crystal; space group; case; theory; volume [Å³ per atom]; measured
Cd2Zn2S3Se; P3m1; -; DFT (LDA); 22; -
InTe; R-3m, no. 166; -; r²SCAN+D3(BJ); 36; InTe (Fm-3m): volume 29.22 Å³/atom (diffraction)
Al6PAs4Sb; Pmm2, no. 25; -; DFT-r2SCAN; 23; -
PbCs2F6; P-3m1, no. 164; at 6 GPa; r²SCAN+rVV10; 17; -